1. TiS2 [Fm-3m], at 4 GPa: PBEsol mean atomic volume 16.7 Å^3/atom [lab value: TiS2 (C2/m) at ambient pressure: volume 39.12 Å³/atom (diffraction)]